Benchmark for HgCoC4N4Se4 (I-4)

### Lattice constant a
| source | value | notes |
|---|---|---|
| measured | 11.281 Å | X-ray diffraction |
| GGA-PBEsol | 11.15 Å | calculated |
| HSE | 11.34 Å | calculated |
| r²SCAN | 11.26 Å | calculated |

### Volume
| source | value | notes |
|---|---|---|
| measured | 21.00 Å³/atom | 213 K, diffraction |
| HSE | 24.66 Å³/atom | calculated |
| GGA-PBEsol | 21.58 Å³/atom | calculated |
| MACE-MPA-0 (machine-learned potential) | 23.78 Å³/atom | calculated |
| r²SCAN | 22.11 Å³/atom | calculated |
| r2SCAN+rVV10 | 20.33 Å³/atom | calculated |

### Lattice constant c
| source | value | notes |
|---|---|---|
| measured | 4.621 Å | 213 K, diffraction |
| HSE | 5.37 Å | calculated |
| r²SCAN | 4.88 Å | calculated |
| GGA-PBEsol | 4.859 Å | calculated |